Compound & Symmetry & System & Functional & Remark & Result & measured \\
\hline
wurtzite-derived Mg₂PN₃ & - & P-site Au, dopant: Au, 25% & rSCAN & - & calculated largest E_g near the Fermi energy 2.321 eV; calculated ε(lowest unoccupied) − ε(highest occupied) 0.423 eV & undoped Mg2PN3 (Cmc21): band gap 5.0 eV (powder, diffuse reflectance) \\
SrSiV₂O₈ & P3̄, no. 147 & - & LDA+U & doubtful & m_h* (harmonic average over directions) 3.422 m_e & - \\
VW₂Si₆ & I4/mmm, no. 139 & (1 1 0) facet, 4.5 Å thick film & vdW-DF3-opt1 & doubtful: it includes the strain energy of another functional's geometry & surface energy per unit area 2.42 J/m² & - \\
LaIrGe & P6₃/mmc, no. 194 & neutral Ge vacancy, 24 atoms per supercell & DFT-r2SCAN & - & mean outward displacement of first-shell atoms from the defect site 0.133 Å; maximum host-atom displacement Δr_max 0.133 Å & - \\
Y₂C₃N₆ & C2/m, no. 12 & Y-site Lu, substituted fraction x = 1/8 & DFT-HSE06 & doubtful: the cell isn't fully relaxed & calculated largest E_g near the Fermi energy 3.607 eV; calculated ε(lowest unoccupied) − ε(highest occupied) 3.607 eV & - \\
AuInTe₂ & I4̄2m, no. 121 & - & DFT-HSE06 & - & unit-cell parameter a 6.305 Å; lattice constant c 14.30 Å; mass density 6.623 g/cm³; mean nearest-neighbour (NN) spacing 2.650 Å; separation of the closest pair of atoms 2.583 Å & - \\
antifluorite Rb2O & Fm-3m & neutral O vacancy, 24-atom cell & DFT-HSE06 & - & calculated largest E_g near the Fermi energy 1.592 eV; calculated ε(lowest unoccupied) − ε(highest occupied) 0.922 eV & - \\
Cu₃AgBr₂Cl₆ & Cm, no. 8 & - & optB88-vdW & doubtful: it includes the strain energy of another functional's geometry & E_mix (ref. Ag₂BrCl₃ and Cu₂BrCl₃, both Pm) 7.851 meV per atom & - \\
calcium nitride fluoride & Fd3̄m, no. 227 & (0 0 1) facet, 9.9 Å thick film & DFT-PBEsol & - & CBM depth below vacuum 1.54 eV & - \\
Pd8AuSn6 & R-3 & Pt substituting for Pd (12-fold site), 1 in 16 & DFT-r2SCAN & - & unit-cell parameter a 7.807 Å; lattice constant c 16.46 Å; doped-site bond distance d_avg, averaged over the 12 nearest neighbours 2.972 Å; ΔV_atom/V_atom -0.011 % & - \\
WMoSSe₃ & P2₁/m, no. 11 & two-dimensional crystal, thickness 1 layer & HSE06@PBE & doubtful & ionization energy 5.63 eV & - \\
Ca₂HgBr₆ & C2/m, no. 12 & neutral Ca vacancy, 27-atom supercell, referenced to the pure elements & DFT (LDA) & doubtful: it includes the strain energy of another functional's geometry & ΔE_f 8.18 eV & - \\